First-principles data

With DFT (PBEsol), we obtain for Co₆HfGe₆ [P6/mmm] (uniaxial [112̄0] strain of +2%) a volume of 12.8 Å³/atom.
With DFT (PBE), we obtain for Ru3Co [P-6m2] (+2% biaxial strain in the (0001) plane) a density of states within about 0.2 eV of the Fermi level of 1.259 states/eV per atom and a mean Fermi velocity of 3.455 10⁵ m/s.
With SevenNet-l3i5 (machine-learned potential), we obtain for Ag₅Au₃ [Pm] (uniaxial [100] strain of -2%) a volume of 18.0 Å³/atom.
Calculations on Zr₇Ba₂O₁₆ [R3̄] with DFT (PBEsol) yield a volume of 13.0 Å³/atom.
Calculations on Sn₈CuAu [C222] (uniaxial [010] strain of +1.6%) with DFT (PBE) (remark: doubtful) yield a density of states within about 0.2 eV of the Fermi level of 0.481 states/eV per atom.
Calculations on 2H-Si₀.₅Ge₀.₅ ((112̄0)-plane biaxial strain: +1.2%) with Tersoff (force field) yield an energy relative to the unstrained cell of 3.496 meV/atom and a mean in-plane stress, positive in tension of 2.154 GPa.
With PET-OMAD-S (machine-learned potential), we obtain for Hg11Ga4P4Cl16 [C2/m] (-1% uniaxial strain along [001]) an energy relative to the unstrained cell of 0.247 meV/atom and a uniaxial stress, positive in tension of -0.233 GPa.
With DFT (PBE), we obtain for WNb₃TiC₅ [R3m] a density of states within about 0.2 eV of the Fermi level of 0.353 states/eV per atom.
When GeSe (Pnma) is measured, the bulk modulus is 37.9 GPa. With rev-vdW-DF2, we obtain for rhombohedral germanium selenide a bulk modulus of 42 GPa.
When Al2O3 (R-3c) is measured, the band gap is 8.8 eV (α, 300 K). Calculations on sapphire (alumina) with DFT (PBEsol) yield a calculated band gap of 6.00 eV.
Calculations on Y2Sc5N7 [R-3m] (-0.75% biaxial strain in the (0001) plane) with DFT (PBEsol) yield a volume of 11.9 Å³/atom.
With r2SCAN meta-GGA, we obtain for grattarolaite (Fe₃PO₇) ((0001)-plane biaxial strain: -2.25%) (remark: not the ground state) a lowest optical phonon at the zone centre (negative if imaginary) of -34.63 cm⁻¹.
With DFT-LDA, we obtain for Co₃Cd₃Mg₂O₈ [Pm] (remark: not the ground state) a net moment of 0.56 μB/atom.
With HSE06@PBE, we obtain for Cd₄SSe₂Te [Cm] (uniaxial [010] strain of -3%) a calculated smallest direct gap of 0.945 eV.
In the lab, InSe (rhombohedral, R3m) shows a formation enthalpy of -118 kJ/mol, or -0.6115 eV/atom (298 K). With DFT-LDA, we obtain for InSe [I4/mcm] (remark: doubtful: it includes the strain energy of another functional's geometry) an energy of formation of -0.39 eV/atom.
With PBE+D3(BJ), we obtain for VTaSe4 [P-6m2] (+0.8% biaxial strain in the (0001) plane) a net moment of 0.15 μB/atom.
Calculations on bismuth antimonide [P6₃/mmc] with DFT (PBE) (remark: doubtful) yield a density of states within about 0.2 eV of the Fermi level of 0.435 states/eV per atom.
With HSE06 hybrid DFT, we obtain for rubidium hexafluoronickelate(IV) [Fm3̄m] a calculated band gap of 4.24 eV.
With DFT (PBE), we obtain for Y3NiAlS7 [P63] (-2% biaxial strain in the (0001) plane) (remark: not the ground state) an energy relative to the unstrained cell of 5.301 meV/atom and a mean in-plane stress, positive in tension of -2.071 GPa.
Calculations on ZnCdSi₂O₆ [R3] with GW (G₀W₀@PBE) yield a calculated smallest direct gap of 5.122 eV.
Calculations on Al₃YLa₂O₉ [P4/mmm] with DFT (PBE) yield a bulk modulus of 194 GPa.
With WC, we obtain for OsC2 [Pmmn] a density of states within about 0.4 eV of the Fermi level of 0.317 states/eV per atom.
With DFT (PBE), we obtain for a sheet of InGaSe2 (+1.5% biaxial strain in its plane) a hole mass (harmonic mean over directions) of 2.614 m_e, an energy relative to the unstrained cell of 2.922 meV/atom and a mean in-plane stress, positive in tension of 1.020 N/m.
With DFT (PBE), we obtain for TaS₄ [P4/mcc] a lowest optical phonon at the zone centre (negative if imaginary) of 124.7 cm⁻¹.
Calculations on HfTaNbVO8 [Cmm2] with DFT (PBE) yield a largest spin moment on one atom of 2.226 μB.
With DFT (PBEsol), we obtain for magnesium arsenide [Pn3̄m] (with the lattice vectors of Mg₃P₂) (remark: without LO-TO splitting) a top optical phonon of 390 cm-1.
With LAK, we obtain for yttrium oxyselenide [P3̄m1] (uniaxial [0001] strain of +1%) a hole mass (harmonic mean over directions) of 0.715 m_e, an energy relative to the unstrained cell of 0.820 meV/atom and a uniaxial stress, positive in tension of 1.616 GPa.
With DFT (PBEsol), we obtain for ordered Sn₀.₁₂₅Si₀.₃₇₅Ge₀.₅ [P3m1] a volume of 22.9 Å³/atom.
Calculations on MoV₂TaSe₆ [R3] with DFT (PBE) (remark: doubtful: the smearing may have much effect on the result) yield a net moment of 0.28 μB/atom.
Calculations on Ga₄In₂P₅As [Cm] with DFT (PBEsol) yield a volume of 22.2 Å³/atom.
Calculations on SnInTe₂ [P4/mmm] ((001)-plane biaxial strain: +0.5%) with r2SCAN meta-GGA yield a density of states within about 0.2 eV of the Fermi level of 0.387 states/eV per atom, a mean Fermi velocity of 6.428 10⁵ m/s, an energy relative to the unstrained cell of 0.368 meV/atom and a mean in-plane stress, positive in tension of 0.513 GPa.
With r2SCAN meta-GGA, we obtain for SnInAg [F4̄3m] an energy of formation of 0.11 eV/atom.